Calculated properties

Compound & Symmetry & Case & expt. & Functional & Remark & Result \\
\hline
Co$_6$Ge$_4$C & P6$_3$/mmc, no. 194 & - & - & DFT (PBE) & - & atomic volume 12 Å³ per atom \\
wurtzite AlSb & - & +1% equibiaxial strain in (11-20), other strain components zero & unstrained AlSb (zincblende, F-43m): band gap 1.65 eV & GW (G0W0@PBEsol) & - & computed band gap E$_g$ 1.4 eV \\
PbZrO$_3$ & Amm2, no. 38 & - & - & DFT (PBEsol) & - & orientationally averaged effective hole mass (harmonic average) 0.575 m₀ \\
SnMoS$_4$ & P2/m, no. 10 & - & - & r²SCAN+rVV10 & - & mass density 4.548 g cm⁻³; avg. NN distance r$_{NN}$ 2.443 Å; lattice parameter a 5.621 Å; lattice parameter b 3.458 Å; c lattice constant 6.444 Å; angle between the a and c axes of the conventional cell 91.70 ° \\
Si$_3$C & P-4m2, no. 115 & +3.6% equibiaxial strain in (001) & - & GFN1-xTB (tight binding) & - & lowest q = 0 optical phonon frequency ν$_{opt}$ (minus sign if imaginary) 179.8 cm-1 \\
Mg$_2$Co$_3$Ni$_3$C$_2$ & P-4m2, no. 115 & +1.5% equibiaxial strain in (001) & - & MACE-MPA-0 (machine-learned potential) & - & atomic volume 11 Å³ per atom \\
GeSi$_{13}$ & R3m, no. 160 & - & - & MACE-MPA-0 (machine-learned potential) & - & bulk elastic modulus 85 GPa \\
InBN$_2$ & P3m1, no. 156 & - & - & r2SCAN meta-GGA & - & heat of formation 0.1 eV per atom \\
TaWS4 & P-6m2 & - & - & DFT (PBEsol) & doubtful: it includes the strain energy of another functional's geometry & heat of formation -1.0 eV per atom \\
SrCaTi2O6 & Cmmm & +2% biaxial strain in the (001) plane & - & RPBE+U & - & atomic volume 13 Å³ per atom \\
Ta$_3$Ru$_2$ & P4/mmm, no. 123 & +1% equibiaxial strain in (100) & - & PET-MAD-S 1.6 (machine-learned potential) & - & atomic volume 16 Å³ per atom \\
Ti$_2$Ag & I4/mmm, no. 139 & - & a = 2.96, c = 11.85 Å (MoSi2 type (C11b), converted to the accepted unit cell) & DFT-LDA & - & lattice parameter a 2.852 Å; c lattice constant 11.81 Å; mass density 7.038 g cm⁻³; avg. NN distance r$_{NN}$ 2.777 Å; minimum first-shell coordination distance d$_{min}$ of Ti 2.739 Å; longest Ti–neighbour distance in the first coordination sphere 2.858 Å \\
NaLiAsPN$_4$ & I-4, no. 82 & - & - & DFT-LDA & - & electron effective mass 0.54 m₀ \\
GaAlP2 & P-4m2 & +1% biaxial strain in the (001) plane & - & MACE-MPA-0 (machine-learned potential) & - & atomic volume 21 Å³ per atom \\
ScAlO$_3$ & R32, no. 155 & +1.5% equibiaxial strain in (10-10) & unstrained ScAlO3 (Pnma): volume 9.30 Å³/atom (diffraction) & DFT (PBE) & - & atomic volume 10 Å³ per atom \\
rock-salt WC & - & -0.5% equibiaxial strain in (110) & - & DFT (PBEsol) & - & density of states within about 0.2 eV of the Fermi energy 0.517 states/eV per atom; E(ε) − E(0) 0.909 meV/atom; ⟨σ$_∥$⟩ (tension positive) -3.195 GPa \\
GeSSe & P3m1 & - & - & rev-vdW-DF2 & - & heat of formation -0.2 eV per atom \\
Fe$_9$Co$_7$ & Pm-3m, no. 221 & -2.4% uniaxial deformation along [110], cell otherwise fixed & - & DFT (PBE) & doubtful & E(ε) − E(0) 7.851 meV/atom \\
PbSi$_2$C$_2$Sn & P3m1, no. 156 & - & - & DFT (PBEsol) & - & atomic volume 17 Å³ per atom \\
Ag$_2$TaTi & P2/m, no. 10 & - & - & EAM (force field) & without LO-TO splitting & ω$_{max}$(Γ) 224 cm-1 \\
GaSe & - & two-dimensional structure & - & DFT (PBEsol) & without LO-TO splitting & ω$_{max}$(Γ) 313 cm-1 \\
rock-salt ZrN & - & +1% equibiaxial strain in (001) & - & DFT (PBEsol) & - & lowest q = 0 optical phonon frequency ν$_{opt}$ (minus sign if imaginary) 472.4 cm-1 \\
HfV$_3$Si$_8$ & Amm2, no. 38 & - & - & r2SCAN meta-GGA & - & density of states within about 0.4 eV of the Fermi energy 0.471 states/eV per atom \\
La$_2$Sc$_2$InN$_5$ & C2/m, no. 12 & - & - & DFT-LDA & - & computed band gap E$_g$ 0.3 eV \\